First-principles data

r2SCAN meta-GGA run on ytterbium dodecaboride in Fm-3m finished: elongation of the equilibrium shape = 1, flatness of the equilibrium shape = 1, mean surface energy of the equilibrium shape = 2.69 J/m², formation energy of a 5 nm particle = -0.067 eV per atom, sphericity of the equilibrium shape = 0.98, share of the equilibrium shape on {100} = 15.6 %
r2SCAN+rVV10 run on Th3As4 in I-43d finished: bulk modulus = 105 GPa
r2SCAN meta-GGA run on Ca4GeN4 in P21/c finished: density = 3.47 g/cm³, energy above competing phases = -31 meV/atom, cohesive energy = 4.48 eV/atom
r2SCAN meta-GGA run on Ac2InTe in Cmcm finished: largest atomic moment = 0.08 μB, magnetisation = 0.00 T, size of the spin polarisation at Fermi level = 0.00 %, lead of parallel spins over the best other order = -6 meV per magnetic atom
r2SCAN+rVV10 run on NdRh3B2 in P6/mmm finished: elongation of the equilibrium shape = 1, flatness of the equilibrium shape = 1.22, share of the equilibrium shape on its main form of face = 32 %, mean surface energy of the equilibrium shape = 2.10 J/m², formation energy of a 5 nm particle = -0.512 eV per atom, sphericity of the equilibrium shape = 0.96
r2SCAN meta-GGA run on Rh5GeSi2 in P2/m finished: density = 9.89 g/cm³, energy above competing phases = 33 meV/atom, cohesive energy = 5.73 eV/atom, states at Fermi level = 0.53 per eV per atom
r2SCAN meta-GGA run on Zr8O2N3 in R-3m finished: net moment = 0.00 μB/atom
r2SCAN meta-GGA run on Mg3MoO6 in R3, Na(i) defect finished: change of the cell's net moment with one Na atom added = 1 μB
the study of a defect in DD-RSH-CAM (with r2SCAN's lattice and size correction) run on Y2ZnS4 in Pnma, S vacancy finished: defect's deepest level by DD-RSH-CAM, from the nearer band edge = 1.42 eV, anion vacancy's donor level below the conduction-band bottom, by DD-RSH-CAM = 1.42 eV
r2SCAN+rVV10 run on 2,5,8-triazido-s-heptazine in P63/m finished: energy of formation = 0.37 eV/atom
r2SCAN with the RPA's correction run on YGa in Pm-3m finished: mean energy of a set of vacancies with the RPA's correction = 1.16 eV
r2SCAN meta-GGA run on Ta3B2 in P4/mbm, (210) facet finished: work function = 4.48 eV
r2SCAN+rVV10 run on tetragonal double perovskite Sr2GaSbO6, (103) facet (remark: may be polar) finished: surface energy = 1.62 J/m2
r2SCAN meta-GGA run on MAX-phase Mn2GaC, (0001) facet finished: adsorption energy of whole N2 in r2SCAN = -0.67 eV
r2SCAN+rVV10, quasi-harmonic to first order run on BaCuSn3 in I4mm finished: mean linear thermal expansion at 300 K by r2SCAN = 16.3 10⁻⁶/K, mean linear thermal expansion from 300 to 1000 K by r2SCAN = 16.7 10⁻⁶/K, mean Grüneisen parameter at 300 K by r2SCAN = 1.75, thermal pressure coefficient at 300 K by r2SCAN = 2.69 MPa/K
r2SCAN meta-GGA run on Ti2AlO in P63/mmc finished: net moment = 0.00 μB/atom
r2SCAN+rVV10 run on LaRhBi2 in P4/nmm, (001) facet finished: surface energy = 0.90 J/m2
DFT-LDA run on InGe2Bi in I-42d, compare: elements finished: volume in LDA = 29.58 Å³ per atom, formation energy in LDA = 0.191 eV per atom
r2SCAN meta-GGA run on ScWTc2 in Fm-3m, (110) facet (remark: on (110), C next to Sc, Tc and W, H to Sc and Tc) finished: energy of CH4's fragments side by side in r2SCAN = -1.07 eV
r2SCAN+rVV10 run on Li2FeW2O8 in P-1 finished: bulk modulus = 119 GPa
r2SCAN meta-GGA run on ordered Cu2MgGeTe3.75S0.25 in Cm, (51-1) facet finished: surface energy = 0.39 J/m2
r2SCAN+rVV10 run on indium(II) telluride in P63/mmc finished: volume = 35.9 Å³/atom; vs observed: InTe (Fm-3m): volume = 29.22 Å³/atom (diffraction)
r2SCAN meta-GGA run on Hf3N in R-3c finished: bulk modulus = 160 GPa
r2SCAN meta-GGA run on Mg5Pd in P-62m finished: density = 3.25 g/cm³, energy above competing phases = 61 meV/atom, cohesive energy = 2.34 eV/atom, states at Fermi level = 0.36 per eV per atom